{"formula": "NiPdGeSi", "sg": "Pm", "case": "2 + 2 superlattice", "xc": "DFT-LDA", "calculated band gap [eV]": 0.00}
{"formula": "WTe2", "case": "sheet", "xc": "HSE06@PBE", "calculated band gap [eV]": 1.53}
{"formula": "BP", "case": "sheet", "xc": "GFN1-xTB (tight binding)", "calculated band gap [eV]": 0.85}
{"formula": "tetragonal Li6O2BrCl", "sg": "P4/mmm, No. 123", "case": "(1,1) superlattice", "xc": "GW (G0W0@PBE)", "calculated band gap [eV]": 6.74}
{"formula": "GaSe", "case": "sheet, two layers, turned 180°, Se over Se", "xc": "revPBE+D3(BJ)", "calculated band gap [eV]": 1.72}
{"formula": "trigonal LaLuO3", "sg": "P3m1, No. 156", "xc": "PBEsol0", "remark": "doubtful: the k-points may have missed a band edge, or a crossing of bands", "calculated band gap [eV]": 6.37, "measured": "LaLuO3 (perovskite, Pnma): optical gap 5.6 eV"}
{"formula": "trigonal ordered CdSe0.5Te0.5", "sg": "P3m1, No. 156", "xc": "HSE06@PBE", "calculated band gap [eV]": 0.83}
{"formula": "trigonal ordered Ga0.5Al0.5Bi", "sg": "P3m1, No. 156", "xc": "HSE06 hybrid DFT", "calculated band gap [eV]": 0.00}
{"formula": "monoclinic YScAlN3", "sg": "P2/c, No. 13", "case": "(2,2) superlattice", "xc": "DFT (PBEsol)", "calculated band gap [eV]": 0.29}
{"formula": "GaS", "case": "sheet, bilayer, one layer rotated by 180°, S directly above Ga", "xc": "HSE06@PBE", "calculated band gap [eV]": 2.82}
{"formula": "monoclinic La2Te2BrCl", "sg": "P21/c, No. 14", "case": "(2,2) superlattice", "xc": "HSE06 hybrid DFT", "calculated band gap [eV]": 1.51}
{"formula": "TaS2", "case": "sheet, two layers, turned 180°, S over Ta", "xc": "rev-vdW-DF2", "calculated band gap [eV]": 0.00}
{"formula": "PbSnSTe", "sg": "P4/mmm", "xc": "mBJ", "calculated band gap [eV]": 0.00}
{"formula": "orthorhombic BaSrPt2Al2", "sg": "Pmm2, No. 25", "case": "(1,1) superlattice", "xc": "DFT (PBE)", "calculated band gap [eV]": 0.00}
{"formula": "monoclinic HfSnO4", "sg": "P21/c, No. 14", "xc": "DFT (PBE)", "calculated band gap [eV]": 2.45}
{"formula": "InGaSSe", "case": "sheet", "xc": "HSE06@PBE", "calculated band gap [eV]": 2.09}
{"formula": "trigonal BAlSb2", "sg": "P3m1, No. 156", "xc": "DFT (PBEsol)", "calculated band gap [eV]": 0.00}
{"formula": "monoclinic ordered Cd0.25Mg0.75Se", "sg": "Cm, No. 8", "xc": "HSE06@PBE", "calculated band gap [eV]": 2.83}
{"formula": "trigonal CoNiCu2", "sg": "P3m1, No. 156", "xc": "DFT (PBEsol)", "calculated band gap [eV]": 0.00}
{"formula": "Bi2Te3", "case": "sheet", "xc": "PBE+D3(BJ)", "calculated band gap [eV]": 1.05}
{"formula": "MoSSe", "sg": "P63mc", "xc": "GW (G0W0@PBE)", "calculated band gap [eV]": 1.07, "measured": "MoSSe (P3m1): band gap 1.96 eV (film, 1 layer, 13 K, scanning tunnelling spectroscopy)"}
{"formula": "ω-WB2", "xc": "PW91", "calculated band gap [eV]": 0.00, "measured": "band gap 0 eV (metallic, no gap)"}
{"formula": "ScSbTe3", "case": "sheet, two layers, turned 180°, Te over Te", "xc": "HSE06 hybrid DFT", "remark": "doubtful: the step to a band edge, which was taken from another method's bands, may not hold here", "calculated band gap [eV]": 0.34}
{"formula": "CuAu-ordered GaAs0.5Sb0.5", "sg": "P-4m2, No. 115", "xc": "DFT (PBE)", "calculated band gap [eV]": 0.00, "measured": "GaAs0.5Sb0.5 (alloy, F-43m): band gap 0.81 eV"}